Crystal & Space group & System & Functional & Result & experiment \\
\hline
stillwellite-type calcium borophosphate & - & - & r²SCAN & calculated density 3.153 g/cm3; avg. NN distance r$_{NN}$ 1.589 angstrom; lattice parameter a 6.625 angstrom; lattice parameter c 6.727 angstrom; avg. NN distance at the Ca site (10 neighbors) 2.611 angstrom & density = 3.15 g/cm³ (trigonal, X-ray density), a = 6.684, c = 6.616 Å (powder X-ray diffraction) \\
Pt3C & P6322 & - & r²SCAN & calculated density 18.31 g/cm3; avg. NN distance r$_{NN}$ 2.106 angstrom; lattice parameter a 5.167 angstrom; lattice parameter c 4.685 angstrom; avg. NN distance at the Pt site (2 neighbors) 2.106 angstrom & - \\
SbGaS3 & R3m & - & HSE06+D3 & calculated density 4.437 g/cm3; avg. NN distance r$_{NN}$ 2.525 angstrom; lattice parameter a 3.693 angstrom; lattice parameter c 27.35 angstrom; avg. NN distance at the Sb site (6 neighbors) 2.711 angstrom & - \\
Li$_3$La$_3$Pd$_2$PtSi$_3$ & Imm2 & - & r²SCAN & calculated density 6.735 g/cm3; avg. NN distance r$_{NN}$ 2.730 angstrom; lattice parameter a 4.550 angstrom; lattice constant b 14.96 angstrom; lattice parameter c 6.735 angstrom; avg. NN distance at the La site (8 neighbors) 2.930 angstrom & - \\
SrCaZr$_2$O$_6$ & P4/mmm & - & r²SCAN & calculated density 4.778 g/cm3; avg. NN distance r$_{NN}$ 2.237 angstrom; lattice parameter a 5.845 angstrom; lattice parameter c 4.132 angstrom; avg. NN distance at the Zr site (6 neighbors) 2.066 angstrom & - \\
FeCu$_3$F$_7$ & Cmmm & - & r²SCAN & calculated density 4.866 g/cm3; avg. NN distance r$_{NN}$ 1.963 angstrom; lattice parameter a 6.615 angstrom; lattice constant b 10.17 angstrom; lattice parameter c 3.849 angstrom; average distance from the Cu site to its first coordination shell 2.249 angstrom & - \\
Nb$_8$Ni$_3$Pd & C2/m & - & r²SCAN & calculated density 9.007 g/cm3; avg. NN distance r$_{NN}$ 2.645 angstrom; lattice parameter a 8.441 angstrom; lattice constant b 7.123 angstrom; lattice parameter c 6.633 angstrom; ∠(a, c) of the conventional cell 108.5 deg & - \\
cubic PbVO3 & Pm-3m & - & PBEsol & calculated density 8.872 g/cm3; avg. NN distance r$_{NN}$ 2.087 angstrom; lattice parameter a 3.855 angstrom; avg. NN distance at the Pb site (12 neighbors) 2.726 angstrom & - \\
CsKVF$_2$Br$_4$ & I-4m2 & - & HSE06 & calculated density 3.351 g/cm3; avg. NN distance r$_{NN}$ 2.519 angstrom; lattice parameter a 7.703 angstrom; lattice parameter c 9.699 angstrom; avg. NN distance at the K site (12 neighbors) 3.737 angstrom & - \\
Ag$_3$GeTe$_4$ & Pmn2$_1$ & - & r²SCAN & calculated density 6.073 g/cm3; avg. NN distance r$_{NN}$ 2.667 angstrom; lattice parameter a 8.677 angstrom; lattice constant b 7.710 angstrom; lattice parameter c 7.411 angstrom; avg. NN distance at the Ge site (4 neighbors) 2.618 angstrom & - \\
FePt$_3$Ni$_2$ & P-1 & P-1 order & r²SCAN & calculated density 15.55 g/cm3; avg. NN distance r$_{NN}$ 2.557 angstrom; lattice parameter a 5.406 angstrom; lattice constant b 5.921 angstrom; lattice parameter c 5.970 angstrom & - \\
Cu1 F6 In1 Rb1 & No. 149 & - & r²SCAN & calculated density 3.970 g/cm3; avg. NN distance r$_{NN}$ 2.124 angstrom; lattice parameter a 5.503 angstrom; lattice parameter c 6.026 angstrom; avg. NN distance at the In site (6 neighbors) 2.092 angstrom & - \\
α-tungsten & - & - & r²SCAN & calculated density 19.20 g/cm3; avg. NN distance r$_{NN}$ 2.744 angstrom; lattice parameter a 3.168 angstrom; minimum nearest-neighbour distance for W 2.744 angstrom & density = 19.25 g/cm³ (bcc, 293 K, X-ray diffraction), a = 3.165 Å (α, bcc, 298 K) \\
CaPbZn$_2$O$_2$S$_2$ & P3m1 & - & rev-vdW-DF2 & calculated density 5.350 g/cm3; avg. NN distance r$_{NN}$ 2.145 angstrom; lattice parameter a 3.788 angstrom; lattice parameter c 11.85 angstrom; avg. NN distance at the Ca site (3 neighbors) 2.280 angstrom & - \\
cubic Laves phase LaNi$_2$ & - & - & PBEsol & calculated density 8.996 g/cm3; avg. NN distance r$_{NN}$ 2.705 angstrom; lattice parameter a 7.233 angstrom; avg. NN distance at the La site (16 neighbors) 3.032 angstrom & a = 7.34 Å (C15) \\
BaKNiF$_6$ & P312 & - & PBEsol & calculated density 3.795 g/cm3; avg. NN distance r$_{NN}$ 2.034 angstrom; lattice parameter a 5.853 angstrom; lattice parameter c 5.149 angstrom; avg. NN distance at the K site (4 neighbors) 2.514 angstrom & - \\